Crystal & Symmetry & System & Functional & Atomic volume [A^3/atom] & measured \\
\hline
tetragonal GeBiGaSe₄ & I-4m2 & under an applied pressure of 1 GPa & SevenNet-l3i5 (machine-learned potential) & 25.0 & - \\
tetragonal KNaNiF₄ & I4mm & uniaxial strain ε = +2% along [110] & PBEsol & 13.9 & - \\
orthorhombic Sb₃B₅N₈ & Pmm2 & under an applied pressure of 1 GPa & LDA & 11.9 & - \\
SrCaAsI & Pmm2 & - & PET-OMAD-S (machine-learned potential) & 43.2 & - \\
rhombohedral Si₅C₃Ge₂ & R3m & - & PET-OMAD-S (machine-learned potential) & 13.8 & - \\
trigonal Ge₂C & P3m1 & - & PBE & 15.1 & - \\
tetragonal WMoO₆ & P4/mmm & - & PBE & 13.9 & - \\
scrutinyite-type tin(IV) oxide & - & - & PET-MAD-S 1.6 (machine-learned potential) & 11.9 & SnO2 (P42/mnm): volume 11.91 Å³/atom (diffraction) \\
monoclinic Al₂SiGeO₇ & Cm & - & MACE-MPA-0+D3(BJ) (machine-learned potential) & 10.6 & - \\
trigonal CaBe₂CS & P3m1 & +3.6% (0001) biaxial strain & SevenNet-l3i5 (machine-learned potential) & 13.7 & - \\
tetragonal ScAu₂ & I4/mmm & - & PBE & 18.8 & - \\
beta-tridymite silicon(IV) oxide & P6₃/mmc & - & PBE & 17.3 & volume 15.23 Å³/atom (diffraction) \\
hexagonal WPb₂ & P6₂22 & under an applied pressure of 1.5 GPa & PET-OMAD-S (machine-learned potential) & 21.4 & - \\
CGeSi10 & Cm & - & MACE-MPA-0 (machine-learned potential) & 18.9 & - \\
orthorhombic TiWSi₄ & Amm2 & uniaxial strain ε = -3.6% along [001] & PBEsol & 13.5 & - \\
hexagonal W₂MoC₃ & P-6m2 & uniaxial strain ε = -1% along [11-20] & PET-OMat-S (machine-learned potential) & 10.5 & - \\
cubic Li₆MgCl₈ & Fm-3m & - & PET-OMAD-S (machine-learned potential) & 17.6 & - \\
orthorhombic HgCdSeTe & Pmm2 & - & PBE & 33.2 & - \\
rhombohedral GeSi₃ & R3m & - & optB86b-vdW & 20.9 & - \\
hexagonal Pt₆GeSi₂ & P-6 & - & PBEsol & 14.6 & - \\
wurtzite indium monoantimonide & P6₃mc & - & r²SCAN+rVV10 & 34.8 & InSb (F-43m): volume 33.85 Å³/atom (diffraction) \\
cubic perovskite KSnI3 & Pm-3m & at 6 GPa & PET-MAD-S 1.6 (machine-learned potential) & 38.0 & - \\
cubic RuSi₂ & Fm-3m & - & AM05 & 14.8 & - \\
LiMgF3 & Cmcm & - & PBE & 10.2 & - \\
orthorhombic CdZnTe₂ & Pmc2₁ & - & Stillinger-Weber (force field) & 31.1 & - \\
orthorhombic HfW₃Si₄ & Pmm2 & - & PBEsol & 15.2 & - \\
rhombohedral SbGa₃AlP₅ & R3m & - & GFN1-xTB (tight binding) & 23.1 & - \\
rhombohedral Ag₆SiWO₈ & R3 & - & PBEsol+U & 14.5 & - \\
rhombohedral AlCdInO₄ & R3m & under an applied pressure of 7.5 GPa & PET-OMat-S (machine-learned potential) & 12.1 & - \\
orthorhombic Ag₆GaBi & Pmm2 & -2.25% (001) biaxial strain & PBEsol & 18.4 & - \\
rhombohedral SnGeTe₂ & R-3m & uniaxial strain ε = +2% along [11-20] & PET-OMat-S (machine-learned potential) & 30.1 & - \\
La2YAl3O9 & P4/mmm & -0.75% biaxial strain in the (001) plane & r2SCAN & 10.5 & - \\